[PET-OMat-S (machine-learned potential)] fcc Al: volume = 16 Å³ per atom [measured: volume = 16.41 Å³/atom (diffraction)]
[PET-OMAD-S (machine-learned potential)] PdCuGa2 (Fm-3m, no. 225): volume = 14 Å³ per atom
[PET-OMat-S (machine-learned potential)] AuAg (P-3m1, no. 164): volume = 18 Å³ per atom
[HISS] PtNiGe2Si2 (R-3m, no. 166), +1.2% uniaxial strain along [0001]: volume = 15 Å³ per atom
[BEEF-vdW] Zr2SSe2Te (Pm, no. 6), +2.4% uniaxial strain along [001]: volume = 29 Å³ per atom
[PBEsol] LaCuP (I41md, no. 109): volume = 19 Å³ per atom
[r²SCAN] GaY2ScN4 (Cm): volume = 13 Å³ per atom
[r2SCAN+SOC] BiGa2Al3As6 (P3m1, no. 156): volume = 25 Å³ per atom
[r²SCAN] SrMg2AsBi (P3m1): volume = 28 Å³ per atom
[r²SCAN] CaPb4S5 (Immm, no. 71): volume = 26 Å³ per atom
[PBEsol] MgPbF6 (R-3, no. 148): volume = 14 Å³ per atom [measured: volume = 13.88 Å³/atom (diffraction)]
[vdW-DF-C09] Ti2WCu (P4/mmm, no. 123): volume = 15 Å³ per atom
[r2SCAN+D3(BJ)-ATM] CaCdGe (P4/nmm): volume = 23 Å³ per atom
[HSE06] 1T-PdTe2: volume = 24 Å³ per atom [measured: volume = 23.90 Å³/atom (113 K, diffraction)]
[r2SCAN+SOC] Sc2NbSi2 (P4/mbm, no. 127): volume = 18 Å³ per atom
[PET-MAD-S 1.6 (machine-learned potential)] In4AlP3N2 (Cm, no. 8): volume = 20 Å³ per atom
[r2SCAN+D3(BJ)] K2ThI5Br (Cm, no. 8): volume = 47 Å³ per atom
[MACE-MPA-0 (machine-learned potential)] ZrTiHfN3 (Imm2, no. 44): volume = 11 Å³ per atom
[PBEsol] SrAg2SiS3Se (P1, no. 1): volume = 22 Å³ per atom
[PBEsol] CaTlAlS4 (Cmcm, no. 63): volume = 24 Å³ per atom
[r²SCAN] Be5Sc (P6/mmm, no. 191): volume = 10 Å³ per atom
[rigid-ion Morse (force field)] zircon-type ZrSiO4: volume = 11 Å³ per atom [measured: volume = 10.86 Å³/atom (diffraction)]
[LDA] BaMgH2O2At2 (Cm, no. 8): volume = 22 Å³ per atom
[PBEsol] CaInCrF6 (P312, no. 149): volume = 17 Å³ per atom